DFT results

Crystal & Symmetry & Case & experimental value & Functional & Remark & Result \\
\hline
Sc$_{3}$Fe$_{4}$Ge$_{4}$ (scandium iron germanide) & Immm, no. 71 & (121) facet, slab: large & - & RPBE & - & energy of nitrogen adsorption with the revised Perdew–Burke–Ernzerhof (RPBE) functional -1.51 eV \\
orthorhombic molybdenum nickel boride & - & - & - & r²SCAN & - & shear modulus μ 196 GPa; elastic modulus 486 GPa \\
ordered In$_{0.75}$Al$_{0.25}$N & Cm, no. 8 & (11$\bar{1}$) facet & - & r²SCAN & - & E$_{surf}$ 1.5 J/m² \\
Hg$_{4}$MnGa$_{2}$Te$_{8}$ (mercury manganese gallium telluride) & I$\bar{4}$m2, no. 119 & - & - & HSE06 & - & theoretical energy gap 1.1 eV \\
Ba$_{7}$HfTa$_{8}$O$_{16}$N$_{8}$ & Pmm2, no. 25 & - & - & r²SCAN & - & ΔH$_{f}$ -2.5 eV per atom \\
Ni$_{5}$B$_{2}$ (nickel boride) & C2/c, no. 15 & (110) facet, non-spin-polarized & - & r²SCAN & - & work function φ 4.7 eV \\
La3AuSi3 & Imm2 & - & - & r²SCAN & - & lowest antisite pair formation energy -0.64 eV \\
intermetallic YIr$_{3}$Ga$_{2}$ & P6/mmm, no. 191 & - & - & r²SCAN & - & D$_{calc}$ 13.08 g/cm3; signed distance to the hull of all other phases (positive above) 17 meV atom⁻¹; cohesive energy (E$_{coh}$) 5.90 eV per atom; total DOS at the Fermi energy 0.48 per eV per atom \\
La$_{4}$AsTe$_{7}$ & P$\bar{4}$m2, no. 115 & - & - & r²SCAN & - & theoretical energy gap 0.0 eV \\
LiTa$_{3}$O$_{8}$ (lithium tantalum oxide) & C2/c, no. 15 & - & volume 11.41 Å³/atom (diffraction) & HSE06 & - & volume 11 A^3/atom \\
Cu$_{2}$NiTeO$_{6}$ & I2$_{1}$2$_{1}$2$_{1}$, no. 24 & - & - & r²SCAN+U & - & maximum local magnetic moment 1.68 μB; net magnetization 0.11 T; energy by which FM order is favored over the best competing order -10 meV per magnetic atom \\
intermetallic Fe$_{3}$Zn & Cmmm, no. 65 & - & - & r²SCAN & the magnetic order is undecided & net magnetization 0.0 μB per atom \\
MnGa2S4 & I-4 & gap: HSE06, wavelength: 589, thickness: 500 & - & r²SCAN with independent particles and HSE06's gap, where absorption reaches 1 per μm & - & E(α = 1 μm⁻¹) 3.57 eV \\
marcasite LiO2 & Pnnm & - & - & r²SCAN & - & shear modulus μ 38 GPa; elastic modulus 93 GPa \\
Ba(BrO$_{3}$)$_{2}$·H$_{2}$O & C2/c, no. 15 & - & density 3.99 g/cm³ (printed as specific gravity) & r²SCAN+rVV10 & - & D$_{calc}$ 4.07 g/cm3; signed distance to the hull of all other phases (positive above) 79 meV atom⁻¹; cohesive energy (E$_{coh}$) 3.36 eV per atom \\
NiV2S4 & P-3m1 & - & - & r²SCAN+U+rVV10 & - & volume 16 A^3/atom \\